Computed values

AlTi$_5$ in P-62m, hexagonal was studied in OFR2, where its density of electronic states g(E) within roughly 0.2 eV on either side of the Fermi level equals 0.830 states/eV per atom.
Within MACE-MPA-0 (machine-learned potential), AgPSe$_2$ in R-3m, rhombohedral is found to have an elastic stiffness constant C$_{44}$ of 19.09 GPa, a Poisson's ratio (Voigt–Reuss–Hill average) of 0.349, an aggregate compressional wave velocity V$_P$ of 3.809 km/s, an aggregate shear-wave velocity V$_S$ of 1.836 km/s and a Debye characteristic temperature from elastic data of 224.0 K.
Within SevenNet-l3i5 (machine-learned potential), Ba2SrIrO6 in Fm-3m is found to have a mean atomic volume of 16 Å^3/atom. In experiments on Ba2SrIrO6 (R-3m), the volume is 15.63 Å³/atom (298 K, diffraction).
HgSSeZn in P3m1, trigonal ((10-10) in-plane biaxial strain of -4.5%) was studied in PBEsol, where its cell parameter along the c axis equals 6.384 angstrom, its ρ equals 6.845 g/cm³, its mean nearest-neighbour distance equals 2.373 angstrom, its minimum first-shell coordination distance d$_{min}$ of Hg equals 2.502 angstrom, its maximum first-shell bond length around mercury equals 2.591 angstrom and its ε$_{zz}$ (z normal to the (10-10) plane) equals 5.019 %.
Within HSE06+D3(BJ), C$_8$H$_{10}$P$_2$ in P2$_1$/c, monoclinic (remark: doubtful) is found to have a CBM effective mass of 1.73 mₑ.
Ge$_4$HfTi$_4$Zr$_3$ in Amm2, orthorhombic ((010) in-plane biaxial strain of -1.2%) was studied in r2SCAN, where its mean atomic volume equals 18 Å^3/atom.
Ir$_2$SSeSn$_2$ in Pc, monoclinic ((010) in-plane biaxial strain of +1.2%) was studied in HSE06, where its CBM effective mass equals 2.32 mₑ.
Within HSE06, IrNbSi in F-43m, cubic is found to have a Poisson's ratio (Voigt–Reuss–Hill average) of 0.309, an aggregate compressional wave velocity V$_P$ of 5.945 km/s, an aggregate shear-wave velocity V$_S$ of 3.123 km/s and a Debye characteristic temperature from elastic data of 403.9 K.
C15H26O3S in P1 (at 1.5 GPa) was studied in r2SCAN+D3(BJ), where its computed minimum vertical band gap equals 4.850 eV.
Pd$_2$Zn$_3$ in P-3m1, trigonal ((0001) in-plane biaxial strain of +1%) was studied in LDA, where its computed electronic band gap equals 0.0 eV.
hexagonal Ti4CdSiC2 in P-6m2 (fixed Ti4InSiC2 cell) was studied in HSE06, where its computed electronic band gap equals 0.0 eV.
GaHf$_4$S$_8$ in F-43m, cubic was studied in HSE06, where its lowest q = 0 optical phonon frequency ν$_{opt}$ (minus sign if imaginary) equals 71.72 cm^-1.
Mn$_3$Ni$_7$PdPt in Fmmm, orthorhombic was studied in r2SCAN, where its net magnetization equals 1.4 μB per atom.
Within r2SCAN, Pb2TeS in P4/mmm is found to have a ρ of 7.658 g/cm³, a mean nearest-neighbour distance of 3.145 angstrom, an a-axis lattice constant of 4.447 angstrom, a cell parameter along the c axis of 6.293 angstrom and a mean bond length between the Pb site and its 6 nearest neighbours of 3.145 angstrom.
Br$_3$ClCs$_2$Ge in Immm, orthorhombic was studied in PBEsol, where its lowest q = 0 optical phonon frequency ν$_{opt}$ (minus sign if imaginary) equals -91.05 cm^-1.
Within HSE06, Sr2Cu2MgO2Se2 in I4/mmm (at 16 GPa) is found to have an a-axis lattice constant of 3.928 angstrom, a cell parameter along the c axis of 16.92 angstrom, a ρ of 6.573 g/cm³, a mean nearest-neighbour distance of 2.287 angstrom, a minimum first-shell coordination distance d$_{min}$ of Mg of 1.964 angstrom and a maximum first-shell bond length around magnesium of 1.964 angstrom.